DFT results

Task: estimate the r2SCAN+rVV10 shifted to the HSE06 gap result for Cs3Sr2Br5Cl2 (I4/mmm).
Answer: long-wavelength refractive index 1.64, high-frequency relative permittivity 2.67, index of refraction at 589 nm 1.66, Δn(λ → ∞) 0.001, Δn(589 nm) 0.001 and Abbe number (ν_d) 38

Task: estimate the r2SCAN shifted to the HSE06 gap result for Zr₂ZnF₁₁ (C2/c, monoclinic).
Answer: long-wavelength refractive index 1.71, high-frequency relative permittivity 2.94, index of refraction at 589 nm 1.97, Δn(λ → ∞) 0.305, Δn(589 nm) 0.676 and direct absorption onset at α = 1 μm⁻¹ 2.25 eV

Task: estimate the r2SCAN shifted to the HSE06 gap result for Lu(CH₃ON)₂(HCO₂)₃ (C2, monoclinic).
Answer: long-wavelength refractive index 1.62, high-frequency relative permittivity 2.62, index of refraction at 589 nm 1.64, Δn(λ → ∞) 0.045, Δn(589 nm) 0.047 and Abbe number (ν_d) 52

Task: estimate the r2SCAN+rVV10 shifted to the HSE06 gap result for NaInI2 (R3m).
Answer: long-wavelength refractive index 2.23, high-frequency relative permittivity 4.99, index of refraction at 589 nm 2.40, Δn(λ → ∞) 0.122, Δn(589 nm) 0.146 and Abbe number (ν_d) 9.2

Q: What does r2SCAN shifted to the HSE06 gap give for Be₂ZnTe₃ (Cc, monoclinic)?
A: The long-wavelength refractive index is 2.65, the high-frequency relative permittivity is 7.04, the index of refraction at 589 nm is 2.83, the Δn(λ → ∞) is 0.017, the Δn(589 nm) is 0.022 and the Abbe number (ν_d) is 12.

Q: What does r2SCAN shifted to the HSE06 gap give for Tl2MnAs2S5 (Cmce)?
A: The long-wavelength refractive index is 2.64, the high-frequency relative permittivity is 7.00, the index of refraction at 589 nm is 2.90, the Δn(λ → ∞) is 0.166, the Δn(589 nm) is 0.194 and the direct absorption onset at α = 1 μm⁻¹ is 2.59 eV.

Q: What does r2SCAN shifted to the HSE06 gap give for RbK5H6 (C2/m)?
A: The long-wavelength refractive index is 1.58, the high-frequency relative permittivity is 2.51, the index of refraction at 589 nm is 1.63, the Δn(λ → ∞) is 0.000, the Δn(589 nm) is 0.000 and the Abbe number (ν_d) is 18.

Task: estimate the r2SCAN+rVV10 shifted to the HSE06 gap result for C₂₂H₂₄Cl₄Cu₂N₆S₂ (P1̄, triclinic).
Answer: long-wavelength refractive index 1.75, high-frequency relative permittivity 3.06, index of refraction at 589 nm 1.78, Δn(λ → ∞) 0.104, Δn(589 nm) 0.107 and Abbe number (ν_d) 27

Task: estimate the r2SCAN+rVV10 shifted to the HSE06 gap result for PbTl₃I₅ (P2₁2₁2₁, orthorhombic).
Answer: long-wavelength refractive index 2.55, high-frequency relative permittivity 6.50, index of refraction at 589 nm 2.77, Δn(λ → ∞) 0.025, Δn(589 nm) 0.037 and Abbe number (ν_d) 8.7

Task: estimate the r2SCAN shifted to the HSE06 gap result for U₂CeNa₃N₆ (C2/m, monoclinic).
Answer: long-wavelength refractive index 2.45, high-frequency relative permittivity 5.98, index of refraction at 589 nm 2.63, Δn(λ → ∞) 0.519, Δn(589 nm) 0.664 and direct absorption onset at α = 1 μm⁻¹ 2.46 eV

Q: What does r2SCAN+rVV10 shifted to the HSE06 gap give for K2ReI2Cl4 (I4/mmm)?
A: The long-wavelength refractive index is 1.97, the high-frequency relative permittivity is 3.87, the index of refraction at 589 nm is 2.07, the Δn(λ → ∞) is 0.168, the Δn(589 nm) is 0.224 and the Abbe number (ν_d) is 11.

Task: estimate the r2SCAN+rVV10 shifted to the HSE06 gap result for TlK₂CsBr₄ (P2/m, monoclinic).
Answer: long-wavelength refractive index 1.75, high-frequency relative permittivity 3.07, index of refraction at 589 nm 1.79, Δn(λ → ∞) 0.018, Δn(589 nm) 0.021 and Abbe number (ν_d) 25

Task: estimate the r2SCAN+U shifted to the HSE06 gap result for VTa₂Ba₃O₉ (P3̄m1, trigonal).
Answer: long-wavelength refractive index 2.31, high-frequency relative permittivity 5.32, index of refraction at 589 nm 2.65, Δn(λ → ∞) 0.038, Δn(589 nm) 0.173 and direct absorption onset at α = 1 μm⁻¹ 2.38 eV

Task: estimate the r2SCAN+U shifted to the HSE06 gap result for RbTl2Ni2F7 (I4/mmm).
Answer: long-wavelength refractive index 1.76, high-frequency relative permittivity 3.11, index of refraction at 589 nm 1.80, Δn(λ → ∞) 0.012, Δn(589 nm) 0.015 and Abbe number (ν_d) 32

Task: estimate the r2SCAN+U shifted to the HSE06 gap result for 6H-strontium manganite.
Answer: long-wavelength refractive index 2.38, high-frequency relative permittivity 5.65, index of refraction at 589 nm 2.54, Δn(λ → ∞) 0.087, Δn(589 nm) 0.110 and Abbe number (ν_d) 10
Experiment gives SrMnO3 (cubic perovskite, Pm-3m) an electronic permittivity of 7.6 (ceramic, 300 K, infrared reflectivity above the phonon frequencies).

Q: What does r2SCAN+rVV10 shifted to the HSE06 gap give for C8H5BrO3 (P21/c)?
A: The long-wavelength refractive index is 1.90, the high-frequency relative permittivity is 3.61, the index of refraction at 589 nm is 1.99, the Δn(λ → ∞) is 0.256, the Δn(589 nm) is 0.271 and the Abbe number (ν_d) is 10.

Q: What does r2SCAN+U shifted to the HSE06 gap give for barium cerium niobate (I4/m, tetragonal)?
A: The long-wavelength refractive index is 2.03, the high-frequency relative permittivity is 4.13, the index of refraction at 589 nm is 2.09, the Δn(λ → ∞) is 0.017, the Δn(589 nm) is 0.003 and the direct absorption onset at α = 1 μm⁻¹ is 4.40 eV.

Task: estimate the r2SCAN shifted to the HSE06 gap result for IrBaTeO₆ (P312, trigonal).
Answer: long-wavelength refractive index 2.08, high-frequency relative permittivity 4.32, index of refraction at 589 nm 2.18, Δn(λ → ∞) 0.243, Δn(589 nm) 0.405 and direct absorption onset at α = 1 μm⁻¹ 1.86 eV

Q: What does r2SCAN shifted to the HSE06 gap with spin–orbit coupling give for BaBi(SeO3)2Cl (Cmc21)?
A: The long-wavelength refractive index is 2.02, the high-frequency relative permittivity is 4.09, the index of refraction at 589 nm is 2.08, the Δn(λ → ∞) is 0.080, the Δn(589 nm) is 0.085 and the Abbe number (ν_d) is 25.

Q: What does r2SCAN+rVV10 shifted to the HSE06 gap give for C₁₀H₁₂N₄O₅S (P1, triclinic)?
A: The long-wavelength refractive index is 1.76, the high-frequency relative permittivity is 3.10, the index of refraction at 589 nm is 1.80, the Δn(λ → ∞) is 0.318, the Δn(589 nm) is 0.360 and the Abbe number (ν_d) is 23.

Task: estimate the r2SCAN+rVV10 shifted to the HSE06 gap result for LiNa₂Sb (P6₃/mmc, hexagonal).
Answer: long-wavelength refractive index 2.68, high-frequency relative permittivity 7.17, index of refraction at 589 nm 3.32, Δn(λ → ∞) 0.035, Δn(589 nm) 0.364 and direct absorption onset at α = 1 μm⁻¹ 1.46 eV

Task: estimate the r2SCAN shifted to the HSE06 gap result for Pu₃TlCs₂O₁₂ (C2/m, monoclinic).
Answer: long-wavelength refractive index 2.14, high-frequency relative permittivity 4.56, index of refraction at 589 nm 2.39, Δn(λ → ∞) 0.031, Δn(589 nm) 0.185 and direct absorption onset at α = 1 μm⁻¹ 2.20 eV

Task: estimate the r2SCAN shifted to the HSE06 gap result for AgMo2SbO8 (I-4).
Answer: long-wavelength refractive index 2.47, high-frequency relative permittivity 6.10, index of refraction at 589 nm 2.63, Δn(λ → ∞) 0.152, Δn(589 nm) 0.210 and Abbe number (ν_d) 11

Task: estimate the r2SCAN+rVV10 shifted to the HSE06 gap result for TlSO₂Br (Pmmn, orthorhombic).
Answer: long-wavelength refractive index 2.17, high-frequency relative permittivity 4.71, index of refraction at 589 nm 2.42, Δn(λ → ∞) 0.455, Δn(589 nm) 0.868 and direct absorption onset at α = 1 μm⁻¹ 2.68 eV